DFT results

compound  observed  functional  unit-cell parameter a [Å]  D_calc [g/cm^3]  nearest-neighbor distance averaged over all atoms [Å]
argyrodite Li6PO5Cl  a = 8.223 Å (X-ray diffraction)  HSE06 hybrid DFT  8.212  2.256  1.846